First-principles data

| crystal | symmetry | case | method | remark | result | experimental value |
|---|---|---|---|---|---|---|
| LaRh2Si2C | I4/mmm, #139 | - | HSE06 | - | atomic volume 16.0 Å^3/atom | - |
| InB4P5 | R3m, #160 | - | HSEsol | - | atomic volume 13.6 Å^3/atom | - |
| BaSI | Immm, #71 | - | HSE06 | - | theoretical band gap 3.30 eV | - |
| Pt4NiAu | P4/mmm | - | EAM (force field) | - | C44 53.75 GPa; polycrystalline Poisson's ratio ν (Hill average) 0.398; longitudinal sound velocity vl (polycrystalline) 3.779 km/s; S-wave velocity of the polycrystalline material 1.554 km/s; elastic-constant Debye temperature TD 214.0 K | - |
| Sc3Pd2Mg | P4/mmm, #123 | - | PBEsol | without LO-TO splitting | top zone-centre optical mode 284 1/cm | - |
| gallium(I) chloride | Cmcm, #63 | - | r²SCAN+D3(BJ) | doubtful: it relaxed to a cell whose proportions differ from the given one's by over 8% | atomic volume 25.3 Å^3/atom | - |
| YCo4Ga | F-43m | - | LDA (VWN) | - | net spin moment 0.69 μ_B/atom | YCo4Ga (alloy, P6/mmm): saturation moment per atom 0.7167 μB (4 K, magnetisation to 9 T) |
| TiRu7 | Fmm2, #42 | - | TM | - | theoretical band gap 0.00 eV | - |
| Ta2CO | P3m1, #156 | - | LDA | - | atomic volume 13.1 Å^3/atom | - |
| Ga4NAs2Sb | I-4, #82 | - | r2SCAN | - | unit-cell edge length a 5.513 Å; lattice parameter c 10.84 Å; mass density 5.690 g cm⁻³; nearest-neighbor distance averaged over all atoms 2.203 Å | - |
| α-diarsenic tritelluride | C2/m, #12 | -1% equibiaxial strain in (001) | SCAN+rVV10 | - | theoretical minimum direct energy gap 0.596 eV | unstrained As2Te3 (monoclinic, C2/m): band gap 1.0 eV (0 K) |
| Cs4Br3I | Cmmm | - | PET-OMAD-S (machine-learned potential) | - | formation energy from the elements -1.83 eV atom⁻¹ | - |
| TiMoN2 | P-6 | - | PET-OMAD-S (machine-learned potential) | without LO-TO splitting | top zone-centre optical mode 700 1/cm | - |
| Y3ScS8 | P1, #1 | - | HSE06 | - | theoretical band gap 2.72 eV | - |
| Ti3Co4Zn | R-3m, #166 | - | r2SCAN | - | formation energy from the elements -0.38 eV atom⁻¹ | - |
| D03 triiron silicide | - | under uniaxial strain of -1.6% in the [001] direction | HISS | - | theoretical band gap 0.00 eV | unstrained Fe3Si (Fm-3m): band gap 0 eV (metallic, no gap) |